Calculated properties

r2SCAN+D3(BJ) run on orthorhombic CH4N2Se in Pmc21 finished: volume = 11.6 Å³/atom
HSE06 run on rutile VO2 finished: largest spin moment on one atom = 0.893 μB
HSE12s run on rhombohedral Cu3VSSe3 in R3m (remark: without LO-TO splitting) finished: top optical phonon = 455 cm-1
PBEsol run on rhombohedral RbEuSe2 in R-3m finished: volume = 31.2 Å³/atom
MGGAC run on orthorhombic Ti2PdAuGa4 in Amm2 finished: calculated band gap = 0.00 eV
r2SCAN run on hexagonal TiNb2AlC2 in P63/mmc, using the TiMo2AlC2 cell parameters finished: mean distance to the nearest neighbour = 2.236 Å, mean distance from the Nb site to its 3 nearest neighbours = 2.123 Å
r2SCAN run on monoclinic Sr2CaMgCu4Sb4 in C2/m finished: lattice constant a = 18.23 Å, lattice constant b = 4.449 Å, lattice constant c = 7.726 Å, density = 5.722 g/cm³, mean distance to the nearest neighbour = 2.781 Å, β of the conventional cell = 114.7 °
HSE06 run on rhombohedral YIn3B4O12 in R32, P = 16 GPa finished: calculated smallest direct gap = 6.152 eV
AM05 run on Rh6SnPb in C2/m, Cmmm order finished: density of states within about 0.4 eV of the Fermi level = 1.133 states/eV per atom
PET-MAD-S 1.6 (machine-learned potential) run on rhombohedral Ca4RhAg3 in R-3m (remark: without LO-TO splitting) finished: top optical phonon = 209 cm-1
r2SCAN run on MnP-type PdSi in Pnma, +1.5% [010] uniaxial strain finished: longest distance from Pd to its first shell of neighbours = 2.914 Å, mean transverse strain = -0.527 %
PET-OMAD-S (machine-learned potential) run on tetragonal Na2Zn2AsP in P-4m2 finished: energy of formation = -0.23 eV/atom
HSE06 run on orthorhombic WMn2AlB4 in Pmmm finished: density of states within about 0.2 eV of the Fermi level = 0.350 states/eV per atom, spin polarisation near the Fermi level = -11.02 %, largest spin moment on one atom = 3.295 μB
PBEsol run on orthorhombic TaPtGe in Pnma finished: volume = 15.7 Å³/atom
LDA run on triclinic C8H8OSe2 in P-1, P = 0.5 GPa (remark: doubtful) finished: mean electron mass = 4.27 m_e
HSE06 run on rhombohedral PtHgF6 in R-3, +0.8% [0001] uniaxial strain finished: volume = 15.0 Å³/atom
revTPSS run on 2H-WS2 in P63/mmc finished: calculated smallest direct gap = 1.768 eV; vs measured: smallest direct gap 1.98 eV (300 K, A exciton transition energy, exciton binding not added)
HSE06 run on orthorhombic PbCdTe2 in Amm2 finished: density of states within about 0.2 eV of the Fermi level = 0.074 states/eV per atom
r2SCAN+D3(BJ) run on rhombohedral Y2SSe2 in R3m finished: elastic constant C13 = 13.13 GPa, elastic constant C33 = 36.44 GPa, elastic constant C44 = 7.63 GPa, Poisson's ratio (Hill average) = 0.278
r2SCAN run on rhombohedral TiWCo9Cu in R3m, +1.5% [1-100] uniaxial strain (remark: doubtful) finished: density of states within about 0.4 eV of the Fermi level = 0.808 states/eV per atom, spin polarisation near the Fermi level = -63.22 %, largest spin moment on one atom = 1.666 μB, energy relative to the unstrained cell = 1.636 meV/atom, uniaxial stress, positive in tension = 2.946 GPa
r2SCAN+D3(BJ) run on CO2 in R-3c, at 0.5 GPa finished: mean electron mass = 0.70 m_e
r2SCAN+D3(BJ) run on α-SnO (remark: doubtful: the gap is so narrow that the bands may be crossed or inverted) finished: calculated smallest direct gap = 2.257 eV; vs measured: smallest direct gap 2.5 eV
LDA run on Mn2AlB2 MAB phase in Cmmm, +1.2% biaxial strain in the (100) plane finished: density of states within about 0.2 eV of the Fermi level = 0.551 states/eV per atom, spin polarisation near the Fermi level = 35.92 %, largest spin moment on one atom = 0.482 μB; vs measured: unstrained Mn2AlB2 (Cmmm): ordered moment 0.71 μB (for Mn, 1.6 K, neutron powder diffraction)
r2SCAN run on hexagonal UFeGa in P-62m, +1.6% [0001] uniaxial strain (remark: doubtful) finished: net moment = 0.20 μB/atom